| compound | symmetry | system | functional | remark | result | experiment |
|---|---|---|---|---|---|---|
| ZrGe<sub>2</sub>O<sub>6</sub> | P-31m | - | rigid-ion Morse (force field) | - | frequency of the lowest Γ-point optical mode (negative values denote imaginary frequencies) 192.4 1/cm | - |
| Ga<sub>2</sub>In<sub>2</sub>Ba | I4/mmm | P = 6 GPa | PBEsol | - | frequency of the lowest Γ-point optical mode (negative values denote imaginary frequencies) 51.47 1/cm | - |
| Zn<sub>3</sub>Cd<sub>2</sub>S<sub>3</sub>Te<sub>2</sub> | Cm | - | PET-OMat-S (machine-learned potential) | - | G<sub>H</sub> 22.00 GPa; E<sub>Hill</sub> 57.57 GPa; Poisson's ratio (Hill) 0.309; longitudinal wave velocity of the polycrystalline aggregate 4.005 km s⁻¹; speed of sound (shear waves, polycrystal) 2.107 km s⁻¹; Debye temperature from elastic constants 237.1 K | - |
| NiRu3Cu8 | P-3m1 | - | r2SCAN | - | DOS within ~0.4 eV of E<sub>F</sub> 0.699 states/eV per atom | - |
| Ag<sub>2</sub>K<sub>3</sub>CsSb<sub>2</sub> | Pm | - | r2SCAN | - | heat of formation -0.49 eV per atom | - |
| BaInBi | P3m1 | - | PBEsol | - | stiffness matrix element C13 24.14 GPa; stiffness matrix element C33 32.03 GPa; stiffness matrix element C44 24.46 GPa; Poisson's ratio (Hill) 0.300; longitudinal wave velocity of the polycrystalline aggregate 2.667 km s⁻¹; speed of sound (shear waves, polycrystal) 1.425 km s⁻¹ | - |
| GaZnPt | P-62m | - | LDA | doubtful: it includes the strain energy of another functional's geometry | heat of formation -0.47 eV per atom | - |
| PdRb<sub>2</sub>O<sub>2</sub> | Cmc2<sub>1</sub> | - | HSE06 | - | calculated electronic band gap 3.07 eV | - |
| lithium iodide | P-3m1 | -1% uniaxial strain parallel to [1-100] | HSE06+D3 | - | frequency of the lowest Γ-point optical mode (negative values denote imaginary frequencies) 44.45 1/cm | - |
| LaNa<sub>2</sub>CsCl<sub>6</sub> | R3 | at the lattice parameters of CsNa<sub>2</sub>YCl<sub>6</sub> | HISS | - | calculated electronic band gap 7.21 eV | - |
| Pt9AlGa2 | P-3m1 | - | PBEsol | - | bulk modulus K 250 GPa | - |
| Ga<sub>3</sub>NAs<sub>2</sub> | P3m1 | -1.2% biaxial strain parallel to (10-10) | MACE-MPA-0 (machine-learned potential) | - | average volume per atom 19.4 Å^3/atom | - |
| GaIn<sub>3</sub>Sc<sub>3</sub>N<sub>7</sub> | R3m | -0.5% biaxial strain parallel to (0001) | r2SCAN | - | cell parameter a 3.192 angstrom; c 54.93 angstrom; mass density 6.652 g/cm³; average nearest-neighbor distance 2.243 angstrom; shortest Ga–neighbor distance in the first coordination shell 2.179 angstrom; longest Ga bond length in the first coordination shell 2.181 angstrom | - |
| Cs<sub>3</sub>Fr<sub>2</sub>HBr<sub>4</sub> | Cm | - | r2SCAN | - | m<sub>e</sub>* 0.61 m0 | - |
| Al<sub>5</sub>InAs<sub>6</sub> | R3 | - | PET-OMAD-S (machine-learned potential) | - | bulk modulus K 65 GPa | - |
| β-yttrium pyrosilicate | - | +1.5% biaxial strain parallel to (100) | r2SCAN+D3(BJ) | without LO-TO splitting | maximum zone-center phonon frequency (no LO-TO splitting) 1092 1/cm | - |
| Al<sub>2</sub>InN<sub>3</sub> | I-4m2 | +1% biaxial strain parallel to (001) | MACE-MPA-0 (machine-learned potential) | - | E<sub>strained</sub> − E<sub>unstrained</sub> 1.493 meV atom⁻¹; mean biaxial stress (tension positive) 1.932 GPa | - |
| Mg3ZnSTe3 | R3m | - | PBEsol | - | total (electronic + ionic) dielectric constant 8.8 | - |
| B1 aluminum nitride | - | +0.8% uniaxial strain parallel to [111] | HSE06 | - | calculated electronic band gap 5.99 eV | unstrained AlN (wurtzite, P63mc): band gap = 6.2 eV (300 K, direct) |
| WTaGe | P4/nmm | - | r2SCAN+SOC | - | average volume per atom 16.4 Å^3/atom | - |
| ordered InSe<sub>0.75</sub>S<sub>0.25</sub> | R3m | - | RS-DDH | - | calculated electronic band gap 1.30 eV | - |
| VAgLiKTe<sub>4</sub> | I-4 | - | SCAN+rVV10 | - | average volume per atom 31.8 Å^3/atom | - |
| ordered Ta<sub>3</sub>Mo<sub>0.5</sub>W<sub>1.5</sub> | Amm2 | - | r2SCAN+D3(BJ) | - | average volume per atom 16.8 Å^3/atom | - |
| iron monoboride | Cmcm | - | HSE06 | doubtful | average volume per atom 8.5 Å^3/atom | FeB (Pnma): volume = 8.23 Å³/atom (300 K, diffraction) |